Within HSE06, Mg₂Cu₃SbO₆ (R3̄c) (-2.4% (101̄0) biaxial strain, out-of-plane dimension fixed) is found to have a theoretical smallest direct gap of 2.750 eV. Experimentally, KNaSe (Pnma) has a volume of 28.00 Å³/atom (diffraction). KNaSe (P4/nmm) was studied in MACE-MPA-0 (machine-learned potential), where its volume equals 29.5 Å³ per atom. Hf₂NbSe₂Te₄ (P3m1) was studied in HSE06+D3(BJ), where its theoretical band gap equals 0.00 eV. Sc5GeS4 (I4/m) was studied in SevenNet-l3i5 (machine-learned potential), where its lowest optical phonon at the zone centre (negative if imaginary) equals 107.1 cm⁻¹. When KTaO3 (Pm-3m) is measured, the smallest direct gap is 4.15 eV (295 K, spectroscopic ellipsometry). KTaO₃ (potassium tantalate) (Cmmm) was studied in DD-r²SCANH, where its theoretical smallest direct gap equals 4.986 eV. MgPtGa (P63/mmc) was studied in MACE-MPA-0 (machine-learned potential), where its energy of formation equals -0.69 eV per atom. HfNbSi₄C₆ (Cm) was studied in r²SCAN, where its volume equals 11.8 Å³ per atom. Within r²SCAN+SOC, CaLaAl₄ (F4̄3m) is found to have a density of states within about 0.2 eV of the Fermi level of 0.630 states/eV per atom.